Computed values

- intermetallic CaMgAgAu (Cm, monoclinic): SG4 atomic volume 21.7 Å³/atom
- intermetallic Ag₂ZnGa₂ (P3̄m1, trigonal): HSE atomic volume 18.4 Å³/atom
- Ag3Al2GaO6 (C2/m): vdW-DF2 atomic volume 12.7 Å³/atom
- PbZn₄Te₂Se₃ (Cm, monoclinic): PET-MAD-S 1.6 (machine-learned potential) atomic volume 27.3 Å³/atom
- intermetallic Ca₂PdZn₂ (C2/m, monoclinic): PET-OMAD-S (machine-learned potential) atomic volume 21.2 Å³/atom
- intermetallic BaAl₅ (P6/mmm, hexagonal): r²SCAN atomic volume 22.9 Å³/atom
- ordered GeS₀.₅Se₀.₂₅Te₀.₂₅ (Cm, monoclinic): MACE-MPA-0 (machine-learned potential) atomic volume 23.5 Å³/atom
- lithium oxide (Li₂O) (P4₂/mnm, tetragonal): r2SCAN+D3(BJ)-ATM atomic volume 9.2 Å³/atom; vs observed: Li2O (Fm-3m): volume = 8.19 Å³/atom (diffraction)
- ordered In₀.₅Ga₀.₅P₀.₇₅As₀.₂₅ (P4̄m2, tetragonal): GFN1-xTB (tight binding) atomic volume 24.4 Å³/atom
- ordered KNa₀.₅Li₀.₅S₀.₅Se₀.₅ (Pmm2, orthorhombic), under biaxial strain of -0.5% in the (100) plane: WC atomic volume 24.7 Å³/atom
- tin oxide (Sn₂O) (P3̄m1, trigonal): r²SCAN atomic volume 19.7 Å³/atom
- 8H-ZnS (P63mc), -2.4% biaxial strain in the (10-10) plane: MACE-MPA-0 (machine-learned potential) atomic volume 19.7 Å³/atom; vs observed: unstrained ZnS (8-layer polytype, P63mc): volume = 19.71 Å³/atom (diffraction)
- Ag2O3 (Fdd2), -1.5% uniaxial strain along [001]: r2SCAN+D4+SOC atomic volume 12.2 Å³/atom; vs observed: unstrained Ag2O3 (Fdd2): volume = 12.36 Å³/atom (diffraction)
- intermetallic W₅Ti₃ (P4̄m2, tetragonal): HISS atomic volume 16.0 Å³/atom
- intermetallic CoNiHg₂ (P4/mmm, tetragonal): TM (remark: not the ground state) atomic volume 15.2 Å³/atom
- strontium magnesium bismuth antimonide (SrMg₂BiSb) (Cmcm, orthorhombic): r²SCAN atomic volume 30.3 Å³/atom
- intermetallic MnGa₄ (Im3̄m, cubic): PET-OMat-S (machine-learned potential) atomic volume 17.7 Å³/atom
- PbGe₃Se₂Te₂ (Cm, monoclinic): SG4 atomic volume 25.2 Å³/atom
- SnP (I4mm): LDA atomic volume 21.2 Å³/atom
- CrMo4 (R-3m): PET-OMat-S (machine-learned potential) atomic volume 15.0 Å³/atom
- ordered HgSe₀.₇₅S₀.₂₅ (Amm2, orthorhombic), at 2 gigapascals: r²SCAN atomic volume 28.9 Å³/atom
- CsCl-type RhIn (Pm3̄m, cubic): HISS atomic volume 16.1 Å³/atom; vs observed: volume = 16.32 Å³/atom (diffraction)
- rocksalt lanthanum monosulfide: rev-vdW-DF2 atomic volume 25.0 Å³/atom; vs observed: volume = 24.24 Å³/atom (diffraction)
- lead titanium tin oxide (PbTi₂SnO₆) (R3m, rhombohedral): B1WC atomic volume 12.2 Å³/atom
- Ga₂Al₃N₃P₂ (R3m, rhombohedral): PET-OMAD-S (machine-learned potential) atomic volume 14.1 Å³/atom
- lithium triniobate (LiNb₃O₈) (Cm, monoclinic): SCAN+rVV10 atomic volume 13.2 Å³/atom; vs observed: LiNb3O8 (P21/c): volume = 11.39 Å³/atom (diffraction)
- antiperovskite Sc3InN (Pm-3m), -3.6% uniaxial strain along [110]: r²SCAN atomic volume 17.3 Å³/atom; vs observed: unstrained Sc3InN (Pm-3m): volume = 17.60 Å³/atom (diffraction)
- GaPSSe₃ (P1, triclinic): GGA-PBEsol atomic volume 24.6 Å³/atom
- GaAl2BSb4 (Pm): r²SCAN atomic volume 26.2 Å³/atom
- Hg5Zn2Te7 (I-4m2): Stillinger-Weber (force field) atomic volume 32.1 Å³/atom
- AgYPd2 (P4/mmm): HSE atomic volume 18.6 Å³/atom
- Al₄GaN₄As (Imm2, orthorhombic): PET-MAD-S 1.6 (machine-learned potential) atomic volume 12.5 Å³/atom